| compound | symmetry | system | theory | result | experiment |
|---|---|---|---|---|---|
| ZnBeS2 | P-4m2 | - | r2SCAN+rVV10 | shear modulus 49 GPa; Young's modulus 124 GPa | - |
| LaIn(BO3)2 | R-3 | - | r2SCAN meta-GGA | density 5.08 g/cm³; energy above competing phases 26 meV/atom; cohesive energy 6.37 eV/atom | - |
| Sr2LaGeN | Pnma | - | r2SCAN meta-GGA | formation energy -0.95 eV per atom | - |
| scandium trialuminide (ScAl3) | R-3m | - | r2SCAN meta-GGA | net magnetic moment 0.00 μB per atom | - |
| LiGaGe2Si5As2 | Cm | - | r2SCAN+rVV10 | formation energy -0.17 eV per atom | - |
| BeZn8As6 | Cmm2 | - | r2SCAN meta-GGA | shear modulus 36 GPa; Young's modulus 92 GPa | - |
| vanadium monoxide (VO) | Pmmn | temperature: 300, mass of: O, mass: 4.0 | Boltzmann equation in r2SCAN+U, with O's mass set to 4 | mean width of the phonons, as a share of their frequency, at 300 K by the Boltzmann equation in r2SCAN+U, with one element's mass changed 0.70 %; share of the lattice thermal conductivity that is tunnelling between modes at 300 K by the Boltzmann equation in r2SCAN+U, with one element's mass changed 0.00 %; share of the heat-carrying phonons' scattering that is by four-phonon collisions at 300 K by the Boltzmann equation in r2SCAN+U, with one element's mass changed 12.0 %; free path beyond which half of the heat is carried at 300 K by the Boltzmann equation in r2SCAN+U, with one element's mass changed 130.8 nm | - |
| ReB2-type tungsten diboride | - | - | r2SCAN meta-GGA | volume 9.5 Å³ per atom | WB2 (P6/mmm): volume 8.03 Å³/atom (diffraction) |
| Ti3NbN4 | P6_3/mmc | - | anisotropic Eliashberg theory in r2SCAN | superconducting temperature by anisotropic Eliashberg theory in r2SCAN, with any correction for spin-orbit coupling 17.6 K | - |
| zinc metaborate (ZnB2O4) | I-4 | temperature: 300 | r2SCAN meta-GGA | lattice thermal conductivity along c at 300 K by the Boltzmann equation in r2SCAN 28.87 W/(m K) | - |
| Cs4Te3S3 | P1 | (11-2) surface | r2SCAN+rVV10 | surface energy 0.31 J/m² | - |
| ZrTiO4 | P2/c | - | r2SCAN meta-GGA | theoretical least direct gap 3.80 eV | ZrTiO4 (alloy, Pbcn): band gap 3.65 eV (diffuse reflectance at room temperature) |
| Sr3Ti2O6 | Imm2 | double counting: following, bands: r2scan, kelvin: 600, wavelength: 633 | r2SCAN+DMFT at 600 K with no U on the anions, paramagnetic | energy of the lowest plasmon by DMFT, for the best-conducting or the mean polarisation 2.29 eV | - |
| LiNbCoGa | F-43m | carriers: electrons | PBEsol, with HSE06's band energies | electron mobility from full matrix elements, along the best axis 15 cm²/(V s); weighted electron mobility, the mobility times the density-of-states mass to the power 3/2 180 cm²/(V s); momentum relaxation time of electrons 24 fs; size of the Seebeck coefficient with 10¹⁸ electrons per cm³, by that model 660 μV/K; acoustic phonons' share of the electrons' resistance, to the nearest 5% 20 %; electrons' density-of-states mass on HSE06's bands 5.27 mₑ | - |
| Mg2TiO3 | R-3m | - | r2SCAN meta-GGA | formation energy -2.87 eV per atom | - |
| LiYMgMoN4 | Pc | - | r2SCAN meta-GGA | density 4.14 g/cm³; cohesive energy 5.13 eV/atom | - |
| 3R-YCuO2 | - | - | TASK | theoretical excess of the least direct gap over the band gap in TASK 0.08 eV | - |
| Bi25FeO39 | P1 | - | r2SCAN+U with the gap of HSE06, with independent particles | film's extinction coefficient k at 365 nm 0.00; film's refractive index n at 365 nm 2.75 | - |
| ZnPtF6 | R-3 | temperature: 300 | Boltzmann equation in PET-OMat, on a structure that the potential relaxed and DFT didn't | mean lattice thermal conductivity at 300 K by the Boltzmann equation in a learned potential 5.53 W/(m K); lattice thermal conductivity in its best direction at 300 K by the Boltzmann equation in a learned potential 6.85 W/(m K); lattice thermal conductivity in its worst direction at 300 K by the Boltzmann equation in a learned potential 4.87 W/(m K); ratio of the best direction's lattice thermal conductivity to the worst's at 300 K by the Boltzmann equation in a learned potential 1.41; mean lattice thermal conductivity with one isotope of each element at 300 K by the Boltzmann equation in a learned potential 5.54 W/(m K); mean width of the phonons, as a share of their frequency, at 300 K by the Boltzmann equation in a learned potential 3.30 % | - |
| Ca12N | P-3m1 | - | r2SCAN meta-GGA | resistivity at 300 K of a square wire 8 nm wide in r2SCAN 30.0 μΩ cm; product of density and phonon-limited resistivity at 300 K 40.0 μΩ cm g/cm³ | - |
| hexagonal tantalum diboride | - | (10-11) slab | r2SCAN meta-GGA | surface energy 1.51 J/m² | - |
| In2AsP | P-4m2 | temperature: 300 | r2SCAN meta-GGA | lattice thermal conductivity in its best direction at 300 K by the Boltzmann equation in r2SCAN 43.03 W/(m K); mean lattice thermal conductivity with one isotope of each element at 300 K by the Boltzmann equation in r2SCAN 42.16 W/(m K); share of the heat-carrying phonons' scattering that is by four-phonon collisions in r2SCAN at 300 K 30 %; free path beyond which half of the heat is carried at 300 K by the Boltzmann equation in r2SCAN 1166.3 nm; lattice thermal conductivity along a at 300 K by the Boltzmann equation in r2SCAN 43.03 W/(m K); lattice thermal conductivity along b at 300 K by the Boltzmann equation in r2SCAN 43.03 W/(m K) | - |
| Ba2Pt5Au | P2/m | - | r2SCAN meta-GGA | density 11.98 g/cm³; energy above competing phases 45 meV/atom; cohesive energy 5.14 eV/atom; states at Fermi level 0.41 per eV per atom | - |
| hexagonal InGaO3 | P6_3/mmc | (10-10) slab | r2SCAN meta-GGA | ionization potential 6.18 eV | - |
| Ca4HfTi3Si4O20 | P-1 | gap: G0W0, wavelength: 266, thickness: 500 | r2SCAN with independent particles and G0W0's gap, at 266 nm | refractive index at 266 nm, if that lies below the direct gap 2.06; birefringence at 266 nm, if that lies below the direct gap 0.241 | - |
| rocksalt tin arsenide | - | (210) slab | r2SCAN meta-GGA | work function 4.48 eV | - |
| GdTiO3 | Pnma | - | r2SCAN meta-GGA | theoretical least direct gap 0.19 eV | - |
| K2NaAlH2F4 | I4/mmm | (110) slab | r2SCAN+rVV10 | surface energy 0.55 J/m² | - |
| CaTe2 | Pa-3 | - | r2SCAN meta-GGA | volume 36.2 Å³ per atom | - |
| Sc2WOs3 | P6_3/mmc | (20-23) slab | DFT-LDA | surface energy 2.85 J/m² | - |
| PbBi3 | Im-3m | - | r2SCAN+rVV10 | formation energy 0.06 eV per atom | - |
| CuGa2AsS2 | I-4m2 | - | TASK | theoretical band gap 0.96 eV | - |